trilithium arsenide [#191]; GLLB-SC; computed band gap 2.3 eV
LiF [Fm-3m], +1% biaxial strain in the (001) plane; GGA-PBE; lowest optical phonon at the zone centre (negative if imaginary) 242.8 cm⁻¹; mean electronic relative permittivity 2.041; long-wavelength refractive index (mean over directions) 1.429; birefringence (extraordinary less ordinary index) 0.000; vs experimental value: unstrained LiF (Fm-3m): refractive index 1.3915 (at 589 nm); unstrained LiF (rocksalt, Fm-3m): electronic permittivity 1.92 (long-wavelength electronic)
LaAgTi₂O₆ [#123]; GGA-PBE; lowest optical phonon at the zone centre (negative if imaginary) -69.86 cm⁻¹
HfWN₂ [#174]; GGA-PBEsol; density of states within about 0.4 eV of the Fermi level 0.152 states/eV per atom
Ba2ZrHfO6 [P4/mmm]; GGA-PBE; volume 15 Å³ per atom
In7GaAs8 [Pm]; r²SCAN; volume 28 Å³ per atom
ZrTi₂ [#191], under biaxial strain of +0.5% in the (0001) plane; EAM (force field); lowest optical phonon at the zone centre (negative if imaginary) -62.80 cm⁻¹
Sc2ZnO4 [Fd-3m]; MACE-MPA-0 (machine-learned potential); longitudinal speed of sound in a polycrystal 7.691 km/s; transverse speed of sound in a polycrystal 4.060 km/s; elastic Debye temperature 586.3 K